hybrid DFT (HSE06) predicts that thallium at the indium position (Tl_In) in K2NaInBr4 (space group P2/m, #10) (1 in 4) has a cell length a of 7.962 Å, a cell length b of 4.618 Å, a length of lattice vector c of 8.065 Å, a mean dopant-site bond length (CN = 6) of 3.307 Å and a relative change in mean atomic volume of 0.163 %.
DFT (r2SCAN) predicts that BaMnAl3 (space group Pm-3m, #221) has a cell length a of 4.757 Å.
DFT (r2SCAN) gives Na substituting for Cs in CsK2Au3Sb2 (space group R-3m) (1 in 4) a cell length a of 6.399 Å, a length of lattice vector c of 22.01 Å, a mean dopant-site bond length (CN = 18) of 4.173 Å and a relative change in mean atomic volume of -0.131 %.
DFT (r2SCAN) gives MgCu2SnTe4 (space group I-42m, #121) a cell length a of 6.234 Å and a length of lattice vector c of 12.35 Å.
DFT (r2SCAN) gives SnPd15Te16 (space group P-3m1, #164) a cell length a of 8.460 Å and a length of lattice vector c of 11.50 Å.
DFT (r2SCAN) gives lead at the magnesium position (Pb_Mg) (4-fold site) in β′-Mg9Si5 (1 in 18) a cell length a of 7.227 Å, a length of lattice vector c of 12.35 Å, a mean dopant-site bond length (CN = 4) of 2.921 Å and a relative change in mean atomic volume of 2.352 %.
DFT (r2SCAN) gives In3Sn3Se8 (space group R-3m) a cell length a of 8.146 Å and a length of lattice vector c of 21.10 Å.
DFT (r2SCAN) gives Cr3Si4 (space group I4/mmm, #139) a cell length a of 3.023 Å, a length of lattice vector c of 17.75 Å, a volumetric mass density of 5.493 g cm⁻³, a nearest-neighbor distance averaged over all atoms of 2.436 Å and a minimum nearest-neighbour distance of 2.426 Å.
DFT (r2SCAN) predicts that arsenic at the lead position (As_Pb) in Yb2Au2Pb (space group P4/mbm, #127) (1 in 6) has a cell length a of 8.066 Å, a length of lattice vector c of 3.666 Å, a mean dopant-site bond length (CN = 14) of 3.380 Å and a relative change in mean atomic volume of -1.192 %.
DFT (r2SCAN) gives germanium at the carbon position (Ge_C) (5-fold site) in Mg2C3 (space group C2/m, #12) (1 in 24) a cell length a of 4.871 Å, a cell length b of 4.754 Å, a length of lattice vector c of 5.083 Å, an average distance from the dopant site to its nearest neighbor of 1.826 Å and a relative change in mean atomic volume of 5.035 %.
DFT (r2SCAN) predicts that SrNiSi2 (space group R-3m, #166) has a cell length a of 3.909 Å and a length of lattice vector c of 17.17 Å.
DFT (PBEsol) predicts that stannite Cu2CdSnTe4 has a cell length a of 6.203 Å and a length of lattice vector c of 12.24 Å. When it is measured, a = 6.198, c = 12.256 Å (stannite, 300 K).
DFT (r2SCAN) gives oxygen at the sulfur position (O_S) in LiSbS (space group P21/m, #11) (1 in 8) a cell length a of 4.455 Å, a cell length b of 4.372 Å, a length of lattice vector c of 6.928 Å, a mean dopant-site bond length (CN = 5) of 2.121 Å and a relative change in mean atomic volume of -4.258 %.
DFT (r2SCAN) predicts that Ba3AlSb2O9 (space group P-3m1) has a cell length a of 5.750 Å and a length of lattice vector c of 7.064 Å.
hybrid DFT (HSE06) predicts that TiSi2C3 (space group Cm, #8) has a cell length a of 16.61 Å, a cell length b of 3.164 Å and a length of lattice vector c of 5.075 Å.
hybrid DFT (HSE06) predicts that tantalum at the molybdenum position (Ta_Mo) in InMoO4F (space group C2/m, #12) (1 in 4) has a cell length a of 9.338 Å, a cell length b of 7.098 Å, a length of lattice vector c of 8.919 Å, a mean dopant-site bond length (CN = 4) of 1.849 Å and a relative change in mean atomic volume of 2.904 %.
DFT (PBEsol) predicts that cobalt at the copper position (Co_Cu) (site 1 of 3) in Mg2HfCu9 (space group R-3m, #166) (1 in 36) has a cell length a of 4.843 Å, a length of lattice vector c of 23.85 Å, a mean dopant-site bond length (CN = 6) of 2.408 Å and a relative change in mean atomic volume of -0.317 %.
DFT (r2SCAN) predicts that MgCo4Ga3 (space group R-3m, #166) has a cell length a of 4.054 Å and a length of lattice vector c of 19.86 Å.
DFT (r2SCAN) predicts that iodine at the tellurium position (I_Te) in MgPd7Te2 (space group Fmmm, #69) (1 in 6) has a cell length a of 5.676 Å, a cell length b of 5.693 Å, a length of lattice vector c of 22.34 Å, a mean dopant-site bond length (CN = 8) of 2.837 Å and a relative change in mean atomic volume of 0.962 %.
DFT (r2SCAN) gives alpha-V2O5 a cell length a of 3.541 Å, a cell length b of 11.52 Å and a length of lattice vector c of 4.372 Å. As measured, it has a = 11.512, b = 4.371, c = 3.564 Å (alpha, orthorhombic layered, Pmnm setting, X-ray diffraction, on the paper's own axes).
DFT (r2SCAN) gives zinc at the aluminum position (Zn_Al) (next to 4 As) in In3Al2As4Sb (space group C2, #5) (1 in 6) a cell length a of 5.988 Å, a cell length b of 30.38 Å, a length of lattice vector c of 4.208 Å, a mean dopant-site bond length (CN = 4) of 2.497 Å and a relative change in mean atomic volume of -0.120 %.
DFT (r2SCAN) gives cadmium at the indium position (Cd_In) (site 3 of 3) in InAlPSb (space group Pmm2, #25) (1 in 6) a cell length a of 4.231 Å, a cell length b of 4.167 Å, a length of lattice vector c of 18.43 Å, a mean dopant-site bond length (CN = 4) of 2.683 Å and a relative change in mean atomic volume of -0.494 %.
DFT (r2SCAN) gives V4GaGeC2 (space group P-6m2, #187) a cell length a of 2.958 Å, a length of lattice vector c of 12.40 Å, a volumetric mass density of 6.537 g cm⁻³, a nearest-neighbor distance averaged over all atoms of 2.176 Å and a minimum nearest-neighbour distance of 2.015 Å.
r2SCAN+D3(BJ) gives TiMoS2Se2 (space group P3m1, #156) a cell length a of 3.313 Å and a length of lattice vector c of 12.50 Å.